{"formula": "rhombohedral scandium indium aluminum nitride (Sc₂InAl₂N₅)", "sg": "R3̄m", "xc": "PBEsol", "average volume per atom [A^3/atom]": 10.3}
{"formula": "CsRbLi4Cl6", "sg": "C2/m", "xc": "PBE", "a [Å]": 6.902, "lattice parameter b [Å]": 12.58, "length of lattice vector c [Å]": 6.899, "density ρ [g/cm3]": 2.589, "average nearest-neighbour interatomic distance [Å]": 2.584, "lattice parameter β (conventional cell) [deg]": 100.7}
{"formula": "fluorite-type CoSi2", "sg": "Fm-3m", "case": "at 6 GPa", "xc": "GFN1-xTB (tight binding)", "average volume per atom [A^3/atom]": 13.3, "experiment": "CoSi2 (Fm-3m) at ambient pressure: volume = 12.87 Å³/atom (diffraction)"}
{"formula": "cubic Te", "sg": "Pm3̄m", "case": "+1.5% biaxial strain in the (110) plane", "xc": "MS2", "average volume per atom [A^3/atom]": 30.9, "experiment": "unstrained Te (P3121): volume = 33.99 Å³/atom (diffraction)"}
{"formula": "tetragonal PbGeC₂", "sg": "P4̄m2", "xc": "PBEsol", "Debye characteristic temperature from elastic data [K]": 444.0}
{"formula": "hexagonal tin rhenium sulfide (Sn₃ReS₈)", "sg": "P6̄m2", "case": "on the lattice of Mo3ReS8", "xc": "PBE+D3(BJ)", "average nearest-neighbour interatomic distance [Å]": 2.488, "mean bond length between the Sn site and its 6 nearest neighbours [Å]": 2.525}
{"formula": "rhombohedral yttrium iron oxide (YFeO₃)", "sg": "R3̄c", "xc": "PBEsol", "density ρ [g/cm3]": 6.149, "average nearest-neighbour interatomic distance [Å]": 1.985, "a [Å]": 5.378, "length of lattice vector c [Å]": 12.47, "mean bond length between the Fe site and its 6 nearest neighbours [Å]": 1.925, "experiment": "YFeO3 (perovskite, Pnma): density = 5.667 g/cm³ (from unit-cell volume)"}
{"formula": "chromium molybdenum oxide (CrMoO₆)", "case": "atomically thin sheet", "xc": "r2SCAN", "remark": "doubtful", "calculated E_g [eV]": 1.77}
{"formula": "SnPbSi6", "sg": "R3m", "xc": "PBE", "density ρ [g/cm3]": 4.225, "average nearest-neighbour interatomic distance [Å]": 2.466, "a [Å]": 8.222, "length of lattice vector c [Å]": 9.959, "mean bond length between the Pb site and its 4 nearest neighbours [Å]": 2.661}
{"formula": "monoclinic potassium yttrium silver oxide (KY₂AgO₄)", "sg": "C2/m", "case": "-1.6% biaxial strain in the (010) plane", "xc": "HSE06@PBE", "calculated E_g [eV]": 3.71}
{"formula": "rhombohedral SnSiGe₂", "sg": "R3m", "case": "-0.8% uniaxial strain along [0001]", "xc": "revTPSS", "calculated E_g [eV]": 0.00}
{"formula": "orthorhombic Nb₂Cs₂I₃Br₃", "sg": "Amm2", "case": "-1% biaxial strain in the (001) plane", "xc": "HSE06@PBE", "calculated lowest direct band-gap energy E_dir [eV]": 1.649}